{"compound": "tetragonal Na3Sn", "space_group": "I4/mmm", "method": "r²SCAN+SOC", "density of states within about 0.2 eV of the Fermi level [states/eV per atom]": 0.301, "mean Fermi velocity [10⁵ m/s]": 7.264}
{"compound": "Pd2Se3S", "space_group": "P21", "system": "Bi substituting for Se (site 3 of 3), 8.33% Bi", "method": "rVV10", "density of states within about 0.4 eV of the Fermi level [states/eV per atom]": 0.564}
{"compound": "SnGe2N4", "space_group": "Imma", "system": "O substituting for N (next to 3 Ge and 1 Sn), 1 in 16", "method": "SevenNet-l3i5 (machine-learned potential)", "substitution energy [eV]": -1.99}
{"compound": "orthorhombic Fe3Ni", "space_group": "Cmmm", "system": "(010) slab, 5.8 Å slab", "method": "WC", "net magnetic moment [μB per atom]": 2.17}
{"compound": "rhombohedral antimony", "space_group": "R-3m", "system": "(0001) slab, 3.7 Å slab", "method": "PBE+D3(BJ)", "ionization potential [eV]": 5.10}
{"compound": "SnSiO4", "space_group": "P21", "method": "MACE-MPA-0 (machine-learned potential)", "remark": "doubtful: it relaxed to a cell whose proportions differ from the given one's by over 8%", "formation energy [eV per atom]": -2.23}
{"compound": "fluorite-type cobalt disilicide", "space_group": "Fm-3m", "system": "(110) slab, 9.5 Å slab", "method": "WC", "density of states within about 0.2 eV of the Fermi level [states/eV per atom]": 0.579}
{"compound": "monoclinic SbScSeTe2", "space_group": "Cm", "system": "point defect Ge(Sc) (9-fold site), sublattice concentration 1/6", "method": "DFT-LDA", "remark": "doubtful", "net spin moment of the cell [μB]": 0.047, "largest spin moment on one atom [μB]": 0.008}
{"compound": "α-germanium monoselenide", "space_group": "Pnma", "system": "two-dimensional (2D) nanosheet, 3-layer slab", "method": "rVV10", "ionization potential [eV]": 4.81, "lab value": "GeSe (orthorhombic (GeS-type, Pnma)): ionisation energy = 5.47 eV (photoemission)"}
{"compound": "trigonal molybdenum sulfide selenide (MoSeS)", "space_group": "P-3m1", "system": "neutral point defect S(i), biaxial ε_∥ = +3.6%, (0001) plane in the ordered lattice's basis, cell size 24 atoms", "method": "rev-vdW-DF2", "remark": "doubtful: the cells may differ in a second way, such as a distortion that only some of them made, so their differences needn't come from the stated change", "largest shift of a host atom [Å]": 1.012}
{"compound": "monoclinic ordered Na0.75Li0.25H2OCl", "space_group": "C2/m", "method": "r²SCAN", "remark": "doubtful", "hole mass (harmonic mean over directions) [m_e]": 2.817}
{"compound": "trigonal AlCuSb2Te5", "space_group": "P3m1", "method": "PBE+D3(BJ)", "remark": "doubtful: the average over energy may be far from the value at the Fermi level itself, and can even change the other way", "density of states within about 0.4 eV of the Fermi level [states/eV per atom]": 0.266}
{"compound": "trigonal AuBiCuSn", "space_group": "P3m1", "system": "(11-20) slab, 6.7 Å slab", "method": "r²SCAN", "remark": "doubtful: it includes the strain energy of another functional's geometry", "surface energy [J/m²]": 0.66}
{"compound": "monoclinic MgO3Sn2", "space_group": "P2_1/m", "system": "neutral point defect V(O) (next to 4 Sn), supercell size: 24 atoms, reference: pure elements", "method": "SevenNet-l3i5+D3(BJ) (machine-learned potential)", "formation energy [eV]": 3.53}
{"compound": "trigonal AlBN2", "space_group": "P3m1", "system": "(11-20) slab, 5.7 Å slab", "method": "GGA-PBEsol", "ionization potential [eV]": 5.13}
{"compound": "cubic HfNiSi", "space_group": "F-43m", "system": "(110) slab, 6.1 Å slab", "method": "rev-vdW-DF2", "remark": "doubtful: it includes the strain energy of another functional's geometry", "surface energy [J/m²]": 2.60}
{"compound": "trigonal ordered W0.5Mo0.5S1.75Te0.25", "space_group": "P3m1", "system": "point defect N(S) (site 5 of 7), sublattice concentration 1/21", "method": "r²SCAN", "calculated gap between filled and empty levels [eV]": 0.000}
{"compound": "PbS", "space_group": "P63mc", "system": "(10-10) surface, 3.6 Å film", "method": "PW91", "remark": "doubtful: it includes the strain energy of another functional's geometry", "surface energy [J/m²]": 0.31}
{"compound": "GaVC2", "space_group": "P3m1", "system": "(11-20) surface, 5.1 Å film", "method": "GGA-PBEsol", "density of states within about 0.2 eV of the Fermi level [states/eV per atom]": 0.317}
{"compound": "pyrochlore-type lanthanum zirconate", "method": "GGA-PBEsol", "shear modulus (Hill average) [GPa]": 87.76, "Young's modulus (Hill average) [GPa]": 224.5, "elastic constant C11 [GPa]": 279.0, "elastic constant C12 [GPa]": 114.5, "elastic constant C44 [GPa]": 91.63, "lab value": "shear modulus = 94.2 GPa (pyrochlore, ceramic, 298 K, fully dense value, ultrasonic pulse-echo), Young's modulus = 236.2 GPa (polycrystal, 95.5% dense, pulse-echo)"}
{"compound": "triclinic CHfNTa", "space_group": "P1", "system": "point defect Mo(Hf) (site 2 of 3), sublattice concentration 1/6", "method": "GGA-PBEsol", "lattice constant a [Å]": 3.070, "lattice constant b [Å]": 5.407, "lattice constant c [Å]": 8.128, "mean distance from the doped site to its 6 nearest neighbours [Å]": 2.198, "change in volume per atom [%]": -1.626}
{"compound": "zinc-blende CdTe", "space_group": "F-43m", "method": "HSE06@PBE", "calculated band gap [eV]": 1.50, "lab value": "band gap = 1.5 eV (sphalerite, at Γ)"}
{"compound": "monoclinic ordered Hf0.5Zr0.5O2", "space_group": "P2_1/m", "system": "(010) slab, 3.6 Å slab", "method": "HSE06@PBE", "ionization potential [eV]": 7.40}
{"compound": "zinc blende Si0.5Ge0.5", "system": "(110) slab, 3.9 Å film with H-terminated surfaces", "method": "GGA-PBE", "electron affinity [eV]": 2.83}
{"compound": "trigonal AsB3BiSb", "space_group": "P3m1", "system": "point defect Se(As), sublattice concentration 1/4", "method": "r²SCAN", "calculated gap between filled and empty levels [eV]": 0.000}
{"compound": "triclinic ordered MgGa0.5Al1.5O4", "space_group": "P1", "system": "neutral point defect Ga(Al) (site 2 of 3), 28 atoms/cell", "method": "HSE06@PBE", "calculated widest gap near the Fermi level [eV]": 5.089, "calculated gap between filled and empty levels [eV]": 5.089}
{"compound": "rhombohedral PbSeSnTe", "space_group": "R3m", "system": "point defect Cu(Sn), sublattice concentration 1/7", "method": "DFT-LDA", "calculated widest gap near the Fermi level [eV]": 0.385, "calculated gap between filled and empty levels [eV]": 0.000}
{"compound": "KI", "space_group": "Fm-3m", "system": "(001) surface, 14.4 Å film", "method": "GGA-PBE", "calculated smallest direct gap [eV]": 3.904, "lab value": "bulk KI (Fm-3m): band gap = 6.3 eV (direct)"}
{"compound": "monoclinic nickel ditelluride (NiTe2)", "space_group": "C2/m", "system": "point defect Cr(Ni), (10-10)-oriented, in-plane biaxial strain of -0.75%, 1 of 8 sites doped", "method": "rev-vdW-DF2", "lattice constant a [Å]": 6.874, "lattice constant b [Å]": 3.808, "lattice constant c [Å]": 5.083, "mean distance from the doped site to its 6 nearest neighbours [Å]": 2.652, "change in volume per atom [%]": 0.931}
{"compound": "hexagonal SSeZr", "space_group": "P6_3mc", "system": "neutral point defect Se(Zr), supercell size: 24 atoms, reference: pure elements", "method": "r²SCAN+rVV10", "remark": "doubtful: it includes the strain energy of another functional's geometry", "formation energy [eV]": 5.43}
{"compound": "monoclinic Ni2PdSi4Zr", "space_group": "Pm", "method": "GGA-PBEsol", "lattice constant a [Å]": 5.440, "lattice constant b [Å]": 3.620, "lattice constant c [Å]": 11.46, "density [g/cm³]": 6.330, "mean distance to the nearest neighbour [Å]": 2.366, "β of the conventional cell [°]": 96.61}
{"compound": "orthorhombic ordered Si0.25Ge0.75", "space_group": "Imm2", "system": "(010) slab, 13.1 Å film with H-terminated surfaces", "method": "GGA-PBEsol", "ionization potential [eV]": 4.27}